First-principles data

BaSrTa2O6 (Amm2) (uniaxial [100] strain of +2.4%, laterally clamped) was studied in PBE, where its ⟨dNN⟩ equals 2.203 angstrom, its minimum first-shell coordination distance d_min of O equals 2.052 angstrom and its longest O–X distance (X = first-shell neighbor) equals 2.115 angstrom.
Within PET-MAD-S 1.6 (machine-learned potential), RuNiAl2 (P4/mmm) (-2% biaxial strain parallel to (110)) is found to have an energy difference ΔE with respect to the unstrained lattice of 13.22 meV/atom and a half-trace of the in-plane stress tensor (compression negative) of -8.812 GPa.
β-germanium nitride (P63/m) (uniaxially strained by +1.6% along [0001]) was studied in LDA, where its calculated band gap equals 1.73 eV.
Within PBE, GeZnO2 (Pmn21) is found to have a heat of formation of -1.14 eV atom⁻¹.
A sheet of ZrS2 (+4% uniaxial strain along a shortest lattice vector, other dimensions held) was studied in PBE, where its ionisation energy equals 6.47 eV.
Within PBEsol, HfSiO4 (hafnium silicate) (P2) is found to have a ρ of 4.036 g/cm^3, a ⟨dNN⟩ of 1.708 angstrom, a cell parameter a of 5.704 angstrom, a lattice parameter b of 6.165 angstrom, a unit cell dimension c of 9.503 angstrom and a conventional unit-cell parameter β of 91.93 °. Measurements on HfSiO4 (hafnon, zircon type, I41/amd) find a density of 7 g/cm³.
ordered GaP0.5As0.5 (Ima2) was studied in LDA, where its atomic volume equals 20.7 A^3/atom.
Within HSE06@PBE, hexagonal germanium dioxide (+2.4% biaxial strain parallel to (0001)) is found to have a calculated lowest direct bandgap of 5.287 eV. Experimentally, unstrained GeO2 (hexagonal, quartz type, P3121) has a band gap of 6.6 eV.
AgBiGe2P4 (I-4) (+1% biaxial strain in the (001) plane) was studied in SevenNet-0 (machine-learned potential), where its atomic volume equals 24.0 A^3/atom.
MnHfO3 (R3c) was studied in MACE-MPA-0 (machine-learned potential) (remark: not the ground state), where its elastic tensor component C44 equals 71.29 GPa, its highest Γ-point phonon frequency of the simulation cell equals 713.2 cm^-1, its Poisson's ratio from the Hill-averaged bulk and shear moduli equals 0.321, its isotropic aggregate VP equals 5.989 km s⁻¹, its transverse acoustic velocity vT in polycrystalline form equals 3.078 km s⁻¹ and its Debye temperature from elastic constants equals 439.6 K.
ordered Ge0.2Si0.8 (R3m) (uniaxial [0001] strain of +3%, laterally clamped) was studied in SevenNet-0 (machine-learned potential), where its energy difference ΔE with respect to the unstrained lattice equals 8.094 meV/atom and its uniaxial stress (+ tensile, − compressive) equals 3.972 GPa.
Mg2HfTiO6 (I4/m) was studied in PBEsol, where its atomic volume equals 11.2 A^3/atom.
Mg3Al (Pm-3m) was studied in PBE+U, where its K0 equals 44 GPa.
Within PBE, ordered Cd0.25Zn0.75S (P3m1) (uniaxial [0001] strain of +2.4%, laterally clamped) (remark: without LO-TO splitting) is found to have a highest-frequency Γ mode without LO–TO splitting of 311 cm^-1.
Within HSE06@PBE, Ba2HfZrO6 (P4/mmm) is found to have a calculated band gap of 5.17 eV.
FePt2Ni (P4/mmm) (uniaxial [001] strain of +2%, laterally clamped) was studied in PBEsol, where its density of states within about 0.2 eV of the Fermi energy equals 0.869 states/eV per atom, its average vF equals 3.439 10⁵ m/s, its spin polarisation in the vicinity of the Fermi level equals -54.45 %, its maximum local spin moment equals 3.135 Bohr magnetons, its energy difference ΔE with respect to the unstrained lattice equals 4.846 meV/atom and its uniaxial stress (+ tensile, − compressive) equals 6.032 GPa.
Within PBE, Pb2ZrHfO6 (Amm2) is found to have a calculated band gap of 2.25 eV.
HfVO4 (P-421m) (under biaxial strain of +2% in the (001) plane, other dimensions fixed) was studied in PBE, where its density of states within about 0.4 eV of the Fermi energy equals 0.378 states/eV per atom, its spin polarisation in the vicinity of the Fermi level equals 98.08 % and its maximum local spin moment equals 1.024 Bohr magnetons.
MnP-type FeAs (Pnma) (-3% biaxial strain in the (001) plane) was studied in PBEsol, where its atomic volume equals 12.5 A^3/atom. In experiments on unstrained FeAs (Pnma), the volume is 13.81 Å³/atom (diffraction).
SnGe2Si3N8 (C2/m) (uniaxial [100] strain of +3.6%, laterally clamped) was studied in PBEsol (remark: without LO-TO splitting), where its highest-frequency Γ mode without LO–TO splitting equals 811 cm^-1.
SrZrO3 (strontium zirconate) (Imma) was studied in PBE (remark: doubtful: it includes the strain energy of another functional's geometry), where its E − E(Pnma) equals 5.24 meV/atom.
Within HSE06@PBE, Na6STeCl2 (C2) is found to have a calculated band gap of 2.80 eV.
Within rev-vdW-DF2, PbRuN2 (R3m) is found to have an atomic volume of 15.8 A^3/atom.
Within rev-vdW-DF2, ZrN (zirconium nitride) (P63/mmc) is found to have an atomic volume of 12.1 A^3/atom. Experiment gives ZrN (Fm-3m) a volume of 11.99 Å³/atom (diffraction).